hybrid DFT (HSE06) gives AgCd2MgTe4 in Ama2 a heat of formation of -0.5 eV/atom. DFT (PBEsol) predicts that TaV2Ni6Mg3 in Cmmm has a min. optical phonon freq. at Γ (imag. as negative) of 115.9 cm-1. DFT (LDA) gives scandium dioxide in Fm-3m an atomic volume of 10 A^3/atom. SCAN gives MoNTa in P4/nmm an electronic density of states near the Fermi level (within about 0.2 eV) of 0.260 states/eV per atom. DFT (r2SCAN) predicts that Pb7STe6 in C2/m has a lattice parameter along the a axis of 15.15 Å, a lattice parameter b of 4.568 Å, a length of lattice vector c of 13.68 Å, a mass density of 7.928 g/cm3, a mean nearest-neighbour (NN) spacing of 3.167 Å and a conventional-cell β of 95.91 deg. hybrid DFT (HSE06) predicts that Ti3Se2Te4 in P-6m2 (remark: doubtful) has a calculated VBM–CBM gap of 0.2 eV. PBEsol+DMFT gives LiO3Ru in R3c a maximum PM-phase persistent d-shell moment of 0.801 μ_B, a largest instantaneous d-shell moment m_inst of 1.857 μ_B and a QP mass enhancement of 1.804. AM05 predicts that Co4Fe3Pt in P4/mmm (remark: doubtful: it includes the strain energy of another functional's geometry) has a heat of formation of 0.0 eV/atom. rev-vdW-DF2 gives Al2Mg2Se5 in P-3m1 ([1-100]–[0001] shear strain: +3%) a me* of 0.17 mₑ. WC predicts that ZnZr5 in P4/mmm has an electronic density of states near the Fermi level (within about 0.2 eV) of 1.204 states/eV per atom. DFT (r2SCAN) gives Ta in Cccm an atomic volume of 18 A^3/atom. Experiment gives Ta (P-421m) a volume of 18.41 Å³/atom (diffraction). DFT (PBEsol) predicts that Ba4Hg2AsP3 in P1 (P1 order with 38% unlike pairs) (remark: doubtful: it relaxed to a cell whose proportions differ from the given one's by over 8%) has a heat of formation of -0.9 eV/atom.